First-principles data

When AlIn2P2As in Cm, monoclinic is calculated with PET-OMat-S (machine-learned potential), the volume is 25 Å³ per atom.

We ran r2SCAN on ordered Cd0.25Zn0.75Se in P3m1, trigonal and found that its volume is 24 Å³ per atom.

When Mo4ZrSc in F-43m, cubic is calculated with PBEsol, the volume is 18 Å³ per atom.

When CdZn3O2S2 in C2, monoclinic is calculated with PBEsol, the volume is 16 Å³ per atom.

We ran SevenNet-l3i5 (machine-learned potential) on Ni2ZnCa2 in Immm, orthorhombic and found that its volume is 19 Å³ per atom.

When ordered ZrIn0.5Al0.5 in P4/mmm, tetragonal is calculated with PET-OMAD-S (machine-learned potential), the volume is 20 Å³ per atom.

We ran WC on InTaS2 in P-6m2, hexagonal (-1.2% uniaxial strain along [0001]) and found that its volume is 20 Å³ per atom.

When TiTa7 in P4/mmm is calculated with PET-OMat-S (machine-learned potential), the volume is 18 Å³ per atom.

When NaCdAsO4 in I-4 is calculated with LDA, the volume is 15 Å³ per atom. Measurements on NaCdAsO4 (Pnma) find a volume of 13.66 Å³/atom (293 K, diffraction).

When Al3CoTi2 in R-3m, rhombohedral (at 8 GPa) is calculated with EAM (force field) (remark: doubtful: it relaxed to a cell whose proportions differ from the given one's by over 8%), the volume is 15 Å³ per atom.

When Pb5Sn3Rh4 in P-43m, cubic (+1.2% uniaxial strain along [110]) is calculated with r2SCAN, the volume is 23 Å³ per atom.

We ran PBEsol on double perovskite barium indium tantalate and found that its volume is 14 Å³ per atom.

We ran PBEsol on PbMgCa in Pnma, orthorhombic and found that its volume is 27 Å³ per atom.

We ran LDA on half-Heusler CoTiAs (at 16 GPa) and found that its volume is 13 Å³ per atom.

We ran PBEsol on ordered Cd0.75Zn0.25Se in Amm2, orthorhombic and found that its volume is 27 Å³ per atom.

We ran SCAN on zinc blende mercury selenide in F-43m, cubic (-1% biaxial strain in the (110) plane) and found that its volume is 29 Å³ per atom. In the lab, unstrained HgSe (F-43m) shows a volume of 28.07 Å³/atom (diffraction).

We ran r2SCAN on LaAlSe2 in P21/m and found that its volume is 25 Å³ per atom.

When PtLi2Na2O4 in C2/m, monoclinic is calculated with SevenNet-0 (machine-learned potential), the volume is 12 Å³ per atom.

We ran rMS-RPBEl on Re4S4Te3Se in R3m (-0.5% biaxial strain in the (0001) plane) and found that its volume is 21 Å³ per atom.

When NiIrMo2 in Pmmm, orthorhombic is calculated with MACE-MPA-0 (machine-learned potential), the volume is 14 Å³ per atom.

We ran LDA on BaRhZn2 in R3m and found that its volume is 22 Å³ per atom.

When tantalum arsenide (TaAs) in R3m, rhombohedral is calculated with HSEsol, the volume is 17 Å³ per atom.

When tin sesquisulfide (Sn2S3) in C2/m, monoclinic is calculated with rVV10, the volume is 25 Å³ per atom. As measured, Sn2S3 (Pnma) has a volume of 23.34 Å³/atom (diffraction).

We ran PBEsol on HfMgF6 in Fm-3m, cubic and found that its volume is 16 Å³ per atom.